First-principles data

We ran r²SCAN+rVV10 on Bi2NiSiS6 in P1 and found that its density is 4.97 g/cm³, its energy above competing phases is 56 meV/atom and its cohesive energy is 3.83 eV/atom. In experiments on Na2MgPb (P63/mmc), the volume is 28.75 Å³/atom (293 K, diffraction). We ran r2SCAN on Na2MgPb in Cmcm and found that its volume is 30.1 Å³ per atom. When LaBiZrS5 in P2_1/c (no spin) is calculated with r²SCAN+rVV10, the volume is 22.2 Å³ per atom. When NiGeRuO5 in Cc is calculated with r²SCAN+U, the volume is 10.2 Å³ per atom. We ran r2SCAN on WMo2N in Pmma and found that its density is 12.38 g/cm³, its energy above competing phases is 86 meV/atom, its cohesive energy is 6.19 eV/atom and its states at Fermi level is 0.54 per eV per atom. When PdZrF8 in P-1 is calculated with r²SCAN+rVV10, the density is 4.60 g/cm³, the energy above competing phases is 23 meV/atom and the cohesive energy is 4.47 eV/atom. We ran r2SCAN on K42Ag10MnTe27 in C2 and found that its volume is 42.9 Å³ per atom. We ran r²SCAN+rVV10 on LaYIrO5 in C2/m (remark: the magnetic order is undecided) and found that its largest atomic moment is 0.43 μB, its magnetisation is 0.00 T, its size of the spin polarisation at Fermi level is 0.00 % and its lead of parallel spins over the best other order is -2 meV per magnetic atom. When the (001) surface of Sr3Ca5Mn8O24 in Pmc2_1 is calculated with r2SCAN, the surface energy is 1.36 J/m². We ran r2SCAN on In6IrO12 in R-3 and found that its largest atomic moment is 1.14 μB, its magnetisation is 0.00 T and its lead of parallel spins over the best other order is -5 meV per magnetic atom. When Fe3Al (Fm-3m) is measured, the formation enthalpy is -78 kJ/mol (assessed experimental data). We ran revTPSS on triiron aluminide in Pm-3n and found that its energy of formation is -0.10 eV per atom. When MgTi3O6 in R-3 is calculated with r²SCAN+U, the volume is 10.9 Å³ per atom. When Li2Ag5F12 in P-1 is calculated with r2SCAN, the energy of formation is -1.63 eV per atom. We ran r²SCAN+rVV10 on KInSn4S10 in C2/m (orbitals: In K S Sn) and found that its share of Sn p at the top of a free layer's filled states is 0.00 %, its share of In s at the bottom of a free layer's empty states is 3 %, its share of In p at the bottom of a free layer's empty states is 0.00 %, its share of K s at the bottom of a free layer's empty states is 1 %, its share of S s at the bottom of a free layer's empty states is 1 % and its share of S p at the bottom of a free layer's empty states is 50 %. When ZrGeO4 in I41/a is calculated with HSE06, the theoretical band gap is 5.83 eV. We ran r2SCAN on CaTiC in Cmcm and found that its volume is 21.5 Å³ per atom.